Simulation summary

Q: What does PET-MAD-S 1.6 (machine-learned potential) give for Y3Sc3PtSi2 (space group P-62m)?
A: The enthalpy of formation is -0.83 eV atom⁻¹.

Task: estimate the r2SCAN+SOC result for TiNbWCu intermetallic (space group Pmmm, #47).
Answer: volume per atom 15.5 Å3/atom

Q: What does GGA-PBEsol give for the yttrium gold silicide YAuSi (space group P6$_{3}$mc, #186)?
A: The phonon-induced electrical resistivity parallel to the basal plane at 300 K is 86.04 μΩ cm, the phonon-limited resistivity along the c axis at 300 K is 162.0 μΩ cm, the λ$_{ep}$ is 0.976 and the conduction-electron mean free path at 300 K is 6.205 nm.

Q: What does GGA-PBEsol give for NaICl$_{6}$ (space group R-3, #148) (remark: doubtful)?
A: The density is 2.741 g/cm3, the unit cell dimension a is 6.495 Å and the lattice parameter c is 18.04 Å.

Q: What does r2SCAN meta-GGA give for ilmenite-type MgGeO$_{3}$ (space group R-3, #148) (-3% isotropic strain within the (10-10) plane)?
A: The volume per atom is 9.3 Å3/atom.
In experiments on unstrained MgGeO3 (R-3), the volume is 9.67 Å³/atom (diffraction).

Task: estimate the WC result for Ti$_{2}$Ag intermetallic (space group I4/mmm, #139) (uniaxial strain ∥ [001]: -1.5%).
Answer: min. optical phonon freq. at Γ (imag. as negative) 140.8 cm⁻¹

Task: estimate the HSE06 hybrid DFT result for Si$_{5}$CGe$_{4}$ (space group I-4m2, #119) ([110], [001] shear strain component = +3.6%).
Answer: elastic strain energy 6.353 meV atom⁻¹ and shear stress 3.018 GPa

Q: What does GGA-PBEsol give for Ti4Zn3 (space group P6/mmm)?
A: The enthalpy of formation is -0.19 eV atom⁻¹.

Task: estimate the r2SCAN meta-GGA result for CoGa intermetallic (space group R-3m, #166).
Answer: volume per atom 11.5 Å3/atom
Experimentally, CoGa (Pm-3m) has a volume of 11.98 Å³/atom (diffraction).

Q: What does PET-OMAD-S (machine-learned potential) give for SnGe$_{4}$C (space group P3m1, #156)?
A: The G$_{VRH}$ is 30.16 GPa, the Hill-averaged Young's modulus is 78.92 GPa, the C11 is 98.15 GPa, the C12 is 45.40 GPa, the C13 is 48.79 GPa and the C33 is 146.9 GPa.

Task: estimate the GGA-PBEsol result for BaBTe$_{3}$ (space group P1, #1).
Answer: Debye characteristic temperature from elastic data 128.6 K and directional harmonic mean hole mass ⟨1/m$_{h}$*⟩⁻¹ 1.201 mₑ

Q: What does PBEsol+D3(BJ) give for BaGa$_{2}$S$_{2}$Te$_{2}$ (space group Cccm, #66) (remark: doubtful: it includes the strain energy of another functional's geometry)?
A: The enthalpy of formation is -0.95 eV atom⁻¹.